## cubic YNi₂ (Fd3̄m)
PBE results
volume: 15 A^3/atom
experiment: volume 15.36 Å³/atom (diffraction)

## monoclinic CsVCl₆ (C2/c)
PBE results
net magnetization: 0.0 Bohr magnetons per atom

## KPtAs (P63/mmc), no spin
r2SCAN results
ΔH_f: -0.5 eV per atom

## trigonal AlSiCN (P3m1)
r2SCAN results
ΔH_f: -0.9 eV per atom

## trigonal Mn₃Ac₂O₉ (P3̄m1)
r2SCAN results
net magnetization: 0.0 Bohr magnetons per atom

## cubic Ti₂NbGa (F4̄3m)
PBE results
net magnetization: 0.4 Bohr magnetons per atom

## Gd2AgAu2 (I4mm)
r2SCAN results
volume: 22 A^3/atom

## hexagonal IrSeBr (P6₃mc)
r²SCAN+D4 results
ΔH_f: -0.3 eV per atom